Computed values

formula	symmetry	case	method	remark	result	measured
Cr₂ZrBa₃O₉	P3̄m1, trigonal	neutral Li in an interstitial position, 30-atom cell, from the pure elements	BEEF-vdW	doubtful: it includes the strain energy of another functional's geometry	energy of formation -0.19 eV	-
Ni₆RhFe	P6̄m2, hexagonal	neutral Fe-on-Ni antisite (site 2 of 2), 24-atom cell, from the pure elements	HSE06	doubtful: it includes the strain energy of another functional's geometry	energy of formation -0.51 eV	-
In₂SrBa₂As₂P₂	Cm, monoclinic	-	r²SCAN	doubtful	m_e* 0.32 m₀	-
Al₅InAs₆	R3, rhombohedral	neutral vacant As site (site 1 of 4), 24-atom cell	MS1	-	maximum atom-resolved spin moment 0.077 Bohr magnetons	-
Nb₄Sr₅O₁₅	P3̄m1, trigonal	-	PBEsol	-	volume 13.1 Å3/atom	Nb4Sr5O15 (P-3c1): volume = 13.30 Å³/atom (293 K, diffraction)
CrMo₅W₂N₈	P3m1, trigonal	P-for-N substitution (site 2 of 8), 12.5% P	WC	-	near-Fermi-level density of states (DOS, window half-width ≈ 0.4 eV) 0.473 states/eV per atom	-
InP	-	(110) slab, about 10 Å thick	HSE06	-	calculated direct band gap 1.902 eV	-
triclinic TaBiO₄	-	-	PBEsol	-	formation energy per atom -2.29 eV per atom	-